DFT results

* Sr2Co2O5 [P4/mmm]: r²SCAN volume 12.5 Å³/atom; vs measured: Sr2Co2O5 (Ima2): volume = 13.36 Å³/atom (diffraction)
* Ba2SrCdTe4 [Imma], Imma order with 62% unlike pairs: PET-OMat-S (machine-learned potential) volume 39.1 Å³/atom
* tetragonal MgAu5Sn [P4/mmm]: PET-OMat-S (machine-learned potential) volume 20.0 Å³/atom
* trigonal BaRhSO6 [P312]: PBEsol volume 13.2 Å³/atom
* orthorhombic TiRuNi3In3 [Amm2]: PBEsol volume 14.8 Å³/atom
* PbLaAgSe3 [P21/m]: PET-MAD-S 1.6 (machine-learned potential) volume 28.2 Å³/atom
* CoTi3Cu4 [P4mm]: r²SCAN volume 13.1 Å³/atom
* orthorhombic LaVO3 [Imma]: HSE06 volume 12.0 Å³/atom; vs measured: LaVO3 (Pnma): volume = 12.11 Å³/atom (diffraction)
* orthorhombic Co3Pd [Imm2]: EAM (force field) volume 12.2 Å³/atom
* Pb2CrReO6 [Fm-3m]: PBEsol (remark: doubtful) volume 11.9 Å³/atom
* trigonal MoSiO2 [P3m1]: r2SCAN+rVV10 volume 11.5 Å³/atom
* monoclinic Y2TaNbN4O2 [Pm]: MACE-MPA-0 (machine-learned potential) volume 13.4 Å³/atom